{"formula": "KMnCl3(010)", "sg": "No. 11", "case": "7.8 Å film", "xc": "DFT-HSE06", "remark": "not the ground state", "largest on-site spin moment [μB]": 4.529}
{"formula": "MnPt4Zn3", "sg": "No. 47", "xc": "DFT-PBEsol", "Poisson's ratio (Voigt–Reuss–Hill average)": 0.332, "longitudinal acoustic velocity (polycrystalline average) [km s⁻¹]": 4.456, "polycrystalline transverse sound velocity [km s⁻¹]": 2.236, "Debye temperature from elastic wave velocities [K]": 309.4}
{"formula": "Ta3WRu2", "sg": "No. 74", "xc": "PET-OMAD-S (machine-learned potential)", "lowest zone-center optical phonon frequency (negative if imaginary) [1/cm]": 103.5}
{"formula": "TaMoAs2(10-10)", "sg": "No. 164", "case": "8.6 Å film", "xc": "HISS+SOC", "remark": "doubtful: it includes the strain energy of another functional's geometry", "E_surf [J m-2]": 1.6}
{"formula": "ZnGeO3 ilmenite", "case": "Se replacing Zn (Se_Zn), 1 in 8", "xc": "DFT-r2SCAN", "cell length a [angstrom]": 5.002, "unit-cell parameter c [angstrom]": 14.01, "avg. dopant–NN distance (3 neighbors) [angstrom]": 2.001, "relative change in mean atomic volume [%]": 2.567}
{"formula": "K6H4ClF", "sg": "No. 12", "xc": "DFT-HSE06", "Hill shear modulus [GPa]": 10.77, "aggregate Young's modulus Y (VRH) [GPa]": 26.36, "mixing energy relative to K3H2F and K3H2Cl in the P-3m1 structure [meV/atom]": 13.53, "Poisson's ratio (Voigt–Reuss–Hill average)": 0.224, "longitudinal acoustic velocity (polycrystalline average) [km s⁻¹]": 4.224, "polycrystalline transverse sound velocity [km s⁻¹]": 2.520}
{"formula": "MgCd2SSe2", "sg": "No. 156", "case": "Bi replacing Se (Bi_Se) (next to 3 Cd and 3 Mg), 1 in 18", "xc": "r2SCAN+D3(BJ)", "remark": "doubtful: the moment doesn't fit the electron count, so bands are partly filled on this k-mesh", "calculated energy of the lowest unoccupied state relative to the highest occupied state [eV]": 0.000}
{"formula": "HgZn4S3Te2(010)", "sg": "No. 8", "case": "6.1 Å film", "xc": "DFT-HSE06", "average nearest-neighbor distance ⟨d_NN⟩ [angstrom]": 2.385, "film thickness t from the outermost nuclear positions [angstrom]": 4.787, "shortest interatomic contact [angstrom]": 2.263}
{"formula": "Li3AcBi2(11-20)", "sg": "No. 164", "case": "9.5 Å film", "xc": "optPBE-vdW", "IP [eV]": 3.9}
{"formula": "SrIn2N2", "sg": "P63/mmc", "xc": "PET-MAD-S 1.6+D3(BJ) (machine-learned potential)", "lowest zone-center optical phonon frequency (negative if imaginary) [1/cm]": 33.41}
{"formula": "3R-GaSe", "measured": "band gap 2.1 eV (Photoluminescence)", "xc": "rVV10", "calculated maximum bandgap in the neighbourhood of the Fermi energy [eV]": 0.302, "calculated energy of the lowest unoccupied state relative to the highest occupied state [eV]": 0.302}
{"formula": "CrMoCN(11-20)", "sg": "No. 164", "case": "6.9 Å film", "xc": "r2SCAN+rVV10", "remark": "doubtful", "mean density of states in a window of roughly ±0.2 eV centred on E_F [states/eV per atom]": 0.406, "spin polarisation near the Fermi level [%]": 17.24}
{"formula": "Fe14ZnGe", "sg": "No. 65", "case": "neutral Fe monovacancy (V_Fe) (site 5 of 6), 32-atom cell", "xc": "DFT-PBEsol", "mean density of states in a window of roughly ±0.4 eV centred on E_F [states/eV per atom]": 0.950, "spin polarisation near the Fermi level [%]": -2.12, "net μ_spin per cell [μB]": 59.02, "largest on-site spin moment [μB]": 2.467}
{"formula": "PtNi2CuAl4", "sg": "No. 47", "case": "neutral antisite Cu on the Al sublattice (Cu_Al), 32-atom cell", "xc": "r2SCAN+rVV10", "mean density of states in a window of roughly ±0.4 eV centred on E_F [states/eV per atom]": 0.343}
{"formula": "K2Li2SeTe", "sg": "No. 99", "xc": "r2SCAN+D3(BJ)", "calculated maximum bandgap in the neighbourhood of the Fermi energy [eV]": 3.107, "calculated energy of the lowest unoccupied state relative to the highest occupied state [eV]": 3.107}
{"formula": "Ca3Nb2O8", "sg": "C2/m", "xc": "MVS", "calculated E_gap [eV]": 4.9}
{"formula": "ScSbO4(001)", "sg": "No. 14", "case": "5.3 Å film", "xc": "DFT (LDA)", "CBM depth below vacuum [eV]": 4.9}
{"formula": "Pb2SnS3", "case": "(100)-oriented film, about 8 Å thick ({110} on the underlying cubic axes), with Zn for the outermost Pb", "xc": "r2SCAN+rVV10", "CBM depth below vacuum [eV]": 4.2}
{"formula": "Bi4Sb2S2Te7", "sg": "No. 1", "xc": "r2SCAN+D3(BJ)", "calculated maximum bandgap in the neighbourhood of the Fermi energy [eV]": 0.424, "calculated energy of the lowest unoccupied state relative to the highest occupied state [eV]": 0.424}
{"formula": "UCoAs2", "sg": "P4/nmm", "case": "(100) surface, 3.9 Å film", "xc": "LDA+SOC", "net magnetization [μB per atom]": 0.1}
{"formula": "Sc5Au4In", "sg": "No. 123", "case": "neutral antisite Sc on the In sublattice (Sc_In), 40-atom cell", "xc": "DFT-PBEsol", "mean density of states in a window of roughly ±0.4 eV centred on E_F [states/eV per atom]": 0.941}
{"formula": "MgCdSn2F12", "sg": "I4/mmm", "xc": "PET-MAD-S 1.6+D3(BJ) (machine-learned potential)", "remark": "doubtful: the cell and its end members may not have kept one structure", "mixing energy relative to MgSnF6 and CdSnF6 in the P4/mmm structure [meV/atom]": -5.145}
{"formula": "Ag3PS4", "sg": "No. 31", "measured": "optical gap 2.43 eV (at room temperature, by diffuse reflectance)", "xc": "r2SCAN+rVV10", "calculated E_gap [eV]": 1.6}
{"formula": "CdSnWO6", "sg": "P42nm", "case": "(100) surface, 7.3 Å film", "xc": "DFT-PBEsol", "E_surf [J m-2]": 0.9}
{"formula": "MgB2S4", "sg": "No. 87", "xc": "PBEsol+D3(BJ)", "remark": "doubtful: it includes the strain energy of another functional's geometry", "formation energy per atom [eV per atom]": -0.8}
{"formula": "CaZn3F8", "sg": "No. 8", "case": "neutral F interstitial (F_i), 36-atom cell", "xc": "DFT-r2SCAN", "maximum host-atom displacement [angstrom]": 0.789}
{"formula": "MgCo6SbAs3", "sg": "No. 187", "xc": "DFT-PBEsol", "mean density of states in a window of roughly ±0.4 eV centred on E_F [states/eV per atom]": 0.721, "spin polarisation near the Fermi level [%]": -5.11, "largest on-site spin moment [μB]": 0.228}
{"formula": "Mg2MnI6", "sg": "No. 162", "case": "2D sheet, 1 layer", "xc": "SCAN+rVV10", "calculated E_gap [eV]": 2.8}
{"formula": "BaMgAgGe2", "sg": "No. 119", "xc": "DFT-PBEsol", "lowest zone-center optical phonon frequency (negative if imaginary) [1/cm]": 72.14}
{"formula": "Ni3Cu", "sg": "No. 139", "xc": "DFT-PBEsol", "mean density of states in a window of roughly ±0.4 eV centred on E_F [states/eV per atom]": 1.460, "spin polarisation near the Fermi level [%]": -48.16, "largest on-site spin moment [μB]": 0.529}
{"formula": "Y4AgAl3(110)", "sg": "No. 123", "case": "10.0 Å film", "xc": "DFT-HSE06", "mean density of states in a window of roughly ±0.2 eV centred on E_F [states/eV per atom]": 0.481}
{"formula": "CrB-type YSi", "sg": "Cmcm", "xc": "OFR2", "mean density of states in a window of roughly ±0.4 eV centred on E_F [states/eV per atom]": 0.530}